niccolite (NiAs), +1.5% uniaxial strain along [0001]
functional: CHGNet 0.3.0 (machine-learned potential)
energy difference ΔE with respect to the unstrained lattice: 0.771 meV atom⁻¹
uniaxial normal stress (compression negative): 1.219 GPa

hexagonal La2O2S, at 16 GPa
functional: LDA (VWN)
directionally averaged hole effective mass (harmonic mean): 1.554 mₑ

ZrVB2 (P4/mmm)
functional: SevenNet-l3i5 (machine-learned potential)
formation energy from the elements: -0.1 eV atom⁻¹

VCr (Pm-3m)
functional: DFT-LDA
near-Fermi-level density of states (DOS, window half-width ≈ 0.4 eV): 0.844 states/eV per atom

LiBeAs (P4/nmm)
functional: DFT (PBEsol)
volumetric mass density: 3.515 g/cm³
mean nearest-neighbour (NN) spacing: 2.432 Å
unit cell dimension a: 3.728 Å
unit-cell edge length c: 6.179 Å
average nearest-neighbor distance at the 4-coordinate As site: 2.324 Å
observed: density = 3.41 g/cm³ (ZrSiS type, single crystal), a = 3.749, c = 6.219 Å (diffraction)

Ti2AlC MAX phase (P63/mmc), +1.5% biaxial strain in the (0001) plane
functional: WC
calculated band gap E_g: 0.0 eV
observed: unstrained Ti2AlC (MAX phase, P63/mmc): band gap = 0 eV (a metal, no gap)

zinc-blende GaAs
functional: r2SCAN+rVV10
V/N: 23 Å³ per atom
observed: volume = 22.59 Å³/atom (diffraction)

W2CSi (Pmm2)
functional: SCAN
V/N: 13 Å³ per atom

TaWMoIr (F-43m)
functional: DFT (r2SCAN)
remark: doubtful: it includes the strain energy of another functional's geometry
formation energy from the elements: -0.1 eV atom⁻¹

YTlSe2 (R-3m)
functional: GW (G0W0@PBEsol)
calculated band gap E_g: 1.8 eV

cristobalite-type BAsO4, at 6 GPa
functional: DFT (r2SCAN)
electron effective mass: 0.62 mₑ

TiTaGe2 (Pmmm)
functional: DFT (PBE)
calculated band gap E_g: 0.0 eV

rock-salt SrO (Fm-3m)
functional: GW (G0W0@PBE)
calculated band gap E_g: 4.9 eV
observed: band gap = 5.8 eV

w-BN (P63mc), +1.6% biaxial strain in the (11-20) plane
functional: PBE+D2
directionally averaged hole effective mass (harmonic mean): 0.691 mₑ

C (R-3m), -3% biaxial strain in the (0001) plane
functional: GFN1-xTB (tight binding)
energy difference ΔE with respect to the unstrained lattice: 78.85 meV atom⁻¹
average in-plane stress (tensile positive): -52.28 GPa

hcp Sn
functional: GFN1-xTB (tight binding)
relative energy (diamond lattice taken as zero): -1190 meV atom⁻¹

zinc-blende InP (F-43m), -1.5% uniaxial strain along [111]
functional: DFT-LDA
V/N: 25 Å³ per atom
observed: unstrained InP (F-43m): volume = 25.27 Å³/atom (diffraction)

rock-salt CaO (Fm-3m), -0.8% uniaxial strain along [111]
functional: DFT (PBE)
calculated direct gap E_g,dir: 4.056 eV
observed: unstrained CaO (NaCl structure, Fm-3m): smallest direct gap = 6.88 eV (2 K, at X)

half-Heusler TiNiGe
functional: DFT (PBEsol)
volumetric mass density: 6.807 g/cm³
mean nearest-neighbour (NN) spacing: 2.421 Å
unit cell dimension a: 5.592 Å
average nearest-neighbor distance at the 8-coordinate Ni site: 2.421 Å
observed: TiNiGe (NiTiSi type, Pnma): density = 7.11 g/cm³ (293 K, X-ray density, X-ray diffraction)

BaMg2Sb2 (P-3m1), +0.8% biaxial strain in the (0001) plane
functional: PW91
calculated band gap E_g: 0.9 eV

GaAuPdSn (P3m1)
functional: DFT (PBEsol)
calculated band gap E_g: 0.0 eV

rutile ZnF2 (P42/mnm)
functional: GLLB-SC
calculated direct gap E_g,dir: 6.692 eV
observed: band gap = 7.0 eV

Rb (I4/mmm)
functional: PET-OMat-S (machine-learned potential)
structural energy difference ΔE relative to the bcc phase: 0.00 meV atom⁻¹

NiS (P42/mmc)
functional: DFT (PBEsol)
elastic stiffness c44: 9.39 GPa
ν_VRH: 0.414
polycrystalline longitudinal elastic wave velocity v_l: 5.519 km/s
transverse sound velocity v_t of the polycrystalline aggregate: 2.112 km/s
elastic Debye temperature θ_D: 287.4 K
observed: NiS (P63/mmc): Debye temperature = 373 K (calorimetric, low-temperature heat capacity)